Simulation summary

Hg1 Na2 S1 Se3 Sn1 (Cm)
functional: LDA
remark: doubtful: it includes the strain energy of another functional's geometry
formation energy: -0.6 eV per atom

Rb2SnHg2Te4 (C2/m)
functional: r2SCAN+SOC
formation energy: -0.6 eV per atom

V-Cu-Pd compound VCuPd₂ (I-4m2)
functional: GGA-PBEsol
formation energy: -0.2 eV per atom

titanium niobium molybdenum silicide TiNbMoSi₆ (P2)
functional: r²SCAN
formation energy: -0.5 eV per atom

yttrium zirconium lead antimonide Y₄Zr₄PbSb₃ (I4mm)
functional: GGA-PBEsol
formation energy: -0.8 eV per atom

calcium ruthenium nickel oxide CaRuNiO₆ (P312)
functional: SCAN+rVV10
formation energy: -1.6 eV per atom

FePt4 (I4/m)
functional: BLYP
remark: doubtful: it includes the strain energy of another functional's geometry
formation energy: -0.1 eV per atom

Ge4I5Br3 (Cm)
functional: optB88-vdW
remark: doubtful: it includes the strain energy of another functional's geometry
formation energy: -0.7 eV per atom

Ca2MgSe3 (Immm)
functional: r²SCAN
formation energy: -2.0 eV per atom

Br1 F1 Pb1 (P4/nmm)
functional: r²SCAN
formation energy: -1.9 eV per atom

Mg1 S1 Se1 Zn1 (Pna2₁)
functional: HSE
formation energy: -1.2 eV per atom

LiTaO3 (P-1)
functional: GGA-PBEsol
formation energy: -2.7 eV per atom
measured: LiTaO3 (rhombohedral, R3c): formation enthalpy -1416 kJ/mol (powder, 298 K, oxide melt solution calorimetry with thermochemical cycle)

AlLa2Y (P4mm)
functional: GGA-PBEsol
formation energy: -0.2 eV per atom

Hg6 Mg1 Se5 Te2 (R3m)
functional: GGA-PBEsol
formation energy: -0.3 eV per atom

yttrium ruthenium indium carbide YRu₂In₂C (P4/mmm)
functional: GGA-PBEsol
formation energy: -0.1 eV per atom

W-Pd compound WPd₄ (R-3m)
functional: RPA@r2SCAN
formation energy: 0.0 eV per atom

Cd4 Se1 Te3 (Amm2)
functional: AM05
remark: doubtful: it includes the strain energy of another functional's geometry
formation energy: -0.4 eV per atom

Au1 La2 Li1 O2 Te2 (P-4m2)
functional: GGA-PBEsol
formation energy: -2.1 eV per atom

Bi1 Br4 Cd1 Cl2 In1 (C2)
functional: PET-OMAD-S (machine-learned potential)
formation energy: -0.9 eV per atom

In-Zn compound In₃Zn (Pm-3m)
functional: TM
formation energy: 0.1 eV per atom

magnesium indium selenide MgIn₂Se₄ (Fd-3m)
functional: r2SCAN+D3(BJ)
remark: doubtful: it includes the strain energy of another functional's geometry
formation energy: -0.9 eV per atom

Ga3Al2Bi5 (C2)
functional: LDA
formation energy: 0.0 eV per atom

tantalum vanadium nitride TaV₂N₃ (P31m)
functional: GGA-PBEsol
formation energy: -0.9 eV per atom

Ca3In6BiSb2 (C2/m)
functional: GGA-PBEsol
formation energy: -0.4 eV per atom

Rb2SeCl4Br2 (I4/mmm)
functional: PET-OMat-S+D3(BJ) (machine-learned potential)
formation energy: -1.4 eV per atom

In3Ga2As4Sb (R3m)
functional: r²SCAN
formation energy: -0.3 eV per atom

rubidium gallium iodide Rb₄GaI₅ (I4)
functional: HSE
remark: doubtful: it includes the strain energy of another functional's geometry
formation energy: -1.4 eV per atom

delta-Pd₂Al₃ (P-3m1)
functional: GGA-PBEsol
formation energy: -0.8 eV per atom

lithium indium aluminum selenide Li₃InAl₂Se₆ (I-4)
functional: optB88-vdW
remark: doubtful: it includes the strain energy of another functional's geometry
formation energy: -1.1 eV per atom

Hg4 S7 Se1 Zn4 (P3m1)
functional: GGA-PBEsol
formation energy: -0.5 eV per atom

Ca-Pd-Li compound Ca₂Pd₂Li (Immm)
functional: MACE-MPA-0 (machine-learned potential)
formation energy: -0.6 eV per atom

As1 Na1 S2 (Pm)
functional: PET-OMat-S (machine-learned potential)
formation energy: -0.6 eV per atom